When In2TeSe (R3m) (-4.5% biaxial strain in the (0001) plane, other dimensions held) is calculated with PBE+D3(BJ) (remark: without LO-TO splitting), the highest Γ-point phonon frequency is 226 cm-1.

When cubic ZnSe is calculated with DFT (PBEsol) (remark: without LO-TO splitting), the highest Γ-point phonon frequency is 209 cm-1. Measurements on it find a highest zone-centre phonon of 205 cm⁻¹ (zinc blende, powder, 300 K, Raman scattering).

We ran PET-OMAD-S (machine-learned potential) on delta-TiN (ε_[110] = +1.5%, uniaxial) (remark: without LO-TO splitting) and found that its highest Γ-point phonon frequency is 540 cm-1.

We ran DFT (PBE) on ordered Sc0.5Al0.5N (P3m1, trigonal) (pressurized to 9 GPa) (remark: without LO-TO splitting) and found that its highest Γ-point phonon frequency is 690 cm-1.

When ZnLu2O4 (I4/mmm, tetragonal) is calculated with MACE-MPA-0 (machine-learned potential) (remark: without LO-TO splitting), the highest Γ-point phonon frequency is 768 cm-1.

When TaHfSi2 (P21/m, monoclinic) is calculated with PET-MAD-S 1.6 (machine-learned potential) (remark: without LO-TO splitting), the highest Γ-point phonon frequency is 448 cm-1.

We ran PET-OMat-S (machine-learned potential) on In6PAs4Sb (P3m1, trigonal) (remark: without LO-TO splitting) and found that its highest Γ-point phonon frequency is 290 cm-1.

When ZrGeO4 (I-4m2, tetragonal) is calculated with r2SCAN meta-GGA (remark: without LO-TO splitting), the highest Γ-point phonon frequency is 729 cm-1. In the lab, ZrGeO4 (I41/a) shows a highest zone-centre phonon of 802 cm⁻¹ (powder, Raman spectroscopy).

When LiLaHfTiO6 (F-43m, cubic) is calculated with SevenNet-l3i5 (machine-learned potential) (remark: without LO-TO splitting), the highest Γ-point phonon frequency is 867 cm-1.

We ran r2SCAN+rVV10 on c-Si (remark: without LO-TO splitting) and found that its highest Γ-point phonon frequency is 520 cm-1. In experiments on Si (Fd-3m), the highest zone-centre phonon is 523 cm⁻¹ (298 K, Raman scattering).

We ran PET-OMat-S (machine-learned potential) on Ca6N2PAs (P4/mmm) (remark: without LO-TO splitting) and found that its highest Γ-point phonon frequency is 489 cm-1.

When CoRu3Si8 (Cmmm, orthorhombic) is calculated with MACE-MPA-0 (machine-learned potential) (remark: doubtful: it relaxed to a cell whose proportions differ from the given one's by over 8%; without LO-TO splitting), the highest Γ-point phonon frequency is 381 cm-1.

We ran PET-OMat-S (machine-learned potential) on PtNi4Zn5 (C2/m, monoclinic) (remark: without LO-TO splitting) and found that its highest Γ-point phonon frequency is 238 cm-1.

When K3BaSe2I (P4/mmm, tetragonal) (lattice fixed to that of K3BaSe2Br) is calculated with DFT (PBEsol) (remark: without LO-TO splitting), the highest Γ-point phonon frequency is 172 cm-1.

When CuAu-ordered Ga2AsSb (P-4m2) (-2.4% biaxial strain in the (001) plane) is calculated with DFT-LDA (remark: without LO-TO splitting), the highest Γ-point phonon frequency is 255 cm-1.

When TiTaRu2 (P4/mmm, tetragonal) (ε_[001] = +2%, uniaxial) is calculated with DFT (PBE) (remark: without LO-TO splitting), the highest Γ-point phonon frequency is 269 cm-1.

We ran DFT (PBEsol) on NaReO4 (I41/a) (+2.4% biaxial strain in the (001) plane) (remark: without LO-TO splitting) and found that its highest Γ-point phonon frequency is 961 cm-1.

When Mg3P2 (P-3m1, trigonal) is calculated with DFT (PBEsol) (remark: without LO-TO splitting), the highest Γ-point phonon frequency is 337 cm-1.

We ran DFT (PBE) on rocksalt NbC (Fm-3m, cubic) (remark: without LO-TO splitting) and found that its highest Γ-point phonon frequency is 517 cm-1. In experiments on NbC (Fm-3m), the zone-centre TO phonon is 17 THz, or 567 cm⁻¹ (zone-centre optical mode, TO and LO not distinguished).

When CdZn3Se2Te2 (P-4m2) is calculated with MACE-MPA-0 (machine-learned potential) (remark: without LO-TO splitting), the highest Γ-point phonon frequency is 200 cm-1.

We ran PET-OMat-S (machine-learned potential) on Ga3Al3Sb4As2 (Pmm2, orthorhombic) (remark: without LO-TO splitting) and found that its highest Γ-point phonon frequency is 338 cm-1.

When VMo2N3 (R32, rhombohedral) is calculated with SevenNet-l3i5 (machine-learned potential) (remark: without LO-TO splitting), the highest Γ-point phonon frequency is 522 cm-1.

When MgSiO3 (R3c) (-1.6% uniaxial strain along [1-100]) is calculated with DFT (PBEsol) (remark: without LO-TO splitting), the highest Γ-point phonon frequency is 840 cm-1. When unstrained MgSiO3 (R-3) is measured, the highest zone-centre phonon is 802 cm⁻¹ (powder, 293 K, Raman spectroscopy).

We ran DFT (PBEsol) on LaScAl2O6 (R32, rhombohedral) (remark: without LO-TO splitting) and found that its highest Γ-point phonon frequency is 761 cm-1.